## SnSiO<sub>4</sub> (space group No. 7), neutral vacant O site (VO) (site 2 of 4), 24-atom cell, from the pure elements
SevenNet-0 (machine-learned potential) results
formation energy: 5.17 eV

## MoW<sub>2</sub>Ge<sub>2</sub>Si<sub>4</sub>(010) (space group No. 44), 4.9 Å film
DFT-r2SCAN results
vacuum work function: 4.84 eV

## Ga<sub>2</sub>NAs(11-20) (space group No. 160), 5.4 Å film
DFT-PBEsol results
vacuum work function: 4.45 eV

## Ag<sub>3</sub>Al (space group No. 221), neutral vacant Ag site (VAg), 32-atom cell, Al-rich
PET-OMat-S (machine-learned potential) results
formation energy: 0.57 eV

## W3S3TeSe2 (space group Cm)
rev-vdW-DF2 results
remark: without LO-TO splitting
ω<sub>max</sub>(Γ): 400 cm⁻¹

## CsCl-type RuTi
DFT-r2SCAN results
density of electronic states g(E) within roughly 0.4 eV on either side of the Fermi level: 0.246 states/eV per atom

## CoFe<sub>3</sub>B<sub>2</sub>(110) (space group No. 42), 7.2 Å film
DFT-PBE results
magnetic moment: 1.23 Bohr magnetons per atom

## RhRu<sub>2</sub> (space group No. 15)
DFT-PBE results
density of electronic states g(E) within roughly 0.2 eV on either side of the Fermi level: 0.832 states/eV per atom

## bct C(101) (space group No. 139), 8.6 Å film, hydrogen-capped
DFT-PBE results
ionization potential (IP): 3.06 eV

## GaLiS<sub>2</sub> (space group No. 160), neutral vacant Li site (VLi), 28-atom cell, from the pure elements
MACE-MPA-0 (machine-learned potential) results
formation energy: 2.94 eV

## FeMnTi<sub>2</sub> (space group No. 123), Au-for-Fe substitution (AuFe), under +1.5% of biaxial strain in the (001) plane, 1 in 8
DFT-PBE results
density of electronic states g(E) within roughly 0.4 eV on either side of the Fermi level: 0.691 states/eV per atom
spin polarization near E<sub>F</sub>: -26.68 %
total spin moment m<sub>s</sub> of the cell: 2.911 μB
largest on-site spin moment: 0.675 μB

## C14 FeBe<sub>2</sub>
DFT-PBEsol results
lattice parameter a: 4.134 Å
lattice parameter c: 6.725 Å
ρ<sub>calc</sub>: 4.930 g/cm³
nearest-neighbor distance averaged over all atoms: 2.155 Å
minimum atomic pair distance r<sub>min</sub>: 2.018 Å
observed: a = 4.222, c = 6.87 Å (diffraction), density = 4.632 g/cm³ (X-ray density)